Ti2Ta (Cmmm, No. 65) was studied in GGA-PBEsol, where its volume equals 16.8 Å³ per atom.
ZnTi2Hf (P4/mmm, No. 123) was studied in DFT-LDA, where its volume equals 16.1 Å³ per atom.
Within HISS, Y3Au3Ag3Al2Ga (Imm2) is found to have a volume of 19.6 Å³ per atom.
As measured, SnPbO3 (Fd-3m) at ambient pressure has a volume of 15.39 Å³/atom (diffraction). Within GGA-PBEsol, SnPbO3 (R-3, No. 148) (at a pressure of 3 GPa) is found to have a volume of 15.3 Å³ per atom.
TiSiO4 (I41/amd) was studied in HSEsol, where its volume equals 9.4 Å³ per atom.
Within PET-MAD-S 1.6 (machine-learned potential), Bi2Na3SbTe6 (C2/m, No. 12) is found to have a volume of 32.7 Å³ per atom.
Within r2SCAN+rVV10, AlPdTi (P63/mmc, No. 194) is found to have a volume of 15.1 Å³ per atom.
AuNaF2 (P63/mmc, No. 194) was studied in PET-MAD-S 1.6 (machine-learned potential), where its volume equals 13.2 Å³ per atom.
Within MS0, V2WZr (Fm-3m, No. 225) is found to have a volume of 15.8 Å³ per atom.
CaO2 (Cmcm, No. 63) (+1.5% (001) biaxial strain) was studied in GGA-PBEsol, where its volume equals 14.2 Å³ per atom.
In experiments on unstrained ZnBaO2 (P3121), the volume is 16.84 Å³/atom (diffraction). ZnBaO2 (Cmcm, No. 63) (+1% (010) biaxial strain) was studied in rigid-ion Morse (force field), where its volume equals 15.6 Å³ per atom.
Ag4O3 (I41/amd) was studied in HISS, where its volume equals 16.2 Å³ per atom.
RuNbZrN3 (P6322, No. 182) was studied in DFT-LDA, where its volume equals 10.6 Å³ per atom.
Sn3O4 (P21/c, No. 14) (-1% axial strain in the [001] direction) was studied in DFT-LDA, where its volume equals 15.6 Å³ per atom.
Zn3Mo (Pm-3m, No. 221) was studied in GGA-PBEsol, where its volume equals 13.8 Å³ per atom.
InYF6 (Fm-3m, No. 225) was studied in revTPSS, where its volume equals 19.4 Å³ per atom.
Within HSE, RhRu (Pmma, No. 51) is found to have a volume of 13.3 Å³ per atom.
Experiment gives TiSi2 (Fddd) a volume of 14.14 Å³/atom (diffraction). C49 TiSi2 (Cmcm) was studied in GGA-PBEsol, where its volume equals 13.9 Å³ per atom.
Within SOGGA, CdZnCa8Ba2 (I4/mmm, No. 139) is found to have a volume of 37.9 Å³ per atom.
K3ClBr2 (P-3m1, No. 164) (at a pressure of 2 GPa) was studied in optB88-vdW, where its volume equals 31.1 Å³ per atom.
Within GGA-PBEsol, Zn4Ag2Au4SrBa (C2/m, No. 12) is found to have a volume of 20.7 Å³ per atom.
Within r2SCAN+D3(BJ)-ATM, Hg4Se3S (Amm2, No. 38) is found to have a volume of 29.7 Å³ per atom.
Within WC, Mg4KSb3 (R-3m, No. 166) (+3% (0001) biaxial strain) is found to have a volume of 31.4 Å³ per atom.
Within r²SCAN, In2SiSTe2 (P3m1, No. 156) is found to have a volume of 26.9 Å³ per atom.
N (P63/mmc, No. 194) (at a pressure of 1 GPa) was studied in r2SCAN+D3(BJ) (remark: doubtful: two programs disagree under rVV10), where its volume equals 18.1 Å³ per atom.
In8Au3Cu (Pm-3m, No. 221) was studied in PET-OMAD-S (machine-learned potential), where its volume equals 22.6 Å³ per atom.
Within r²SCAN, ScSbSe (P4/nmm, No. 129) is found to have a volume of 24.4 Å³ per atom.
AlInSc4N6 (Amm2, No. 38) was studied in PET-OMat-S (machine-learned potential), where its volume equals 11.4 Å³ per atom.
SnZn2Se4 (I-4, No. 82) (at a pressure of 1.5 GPa) was studied in GGA-PBEsol, where its volume equals 23.9 Å³ per atom.
W2PbBaO8 (I-4m2, No. 119) was studied in HSE, where its volume equals 18.5 Å³ per atom.
Within PET-OMat-S (machine-learned potential), GeSi8C (R3m) (+0.5% biaxial strain in the (10-10) plane) is found to have a volume of 18.8 Å³ per atom.
Within GGA-PBEsol, Li2KRbS2 (P4mm, No. 99) is found to have a volume of 21.9 Å³ per atom.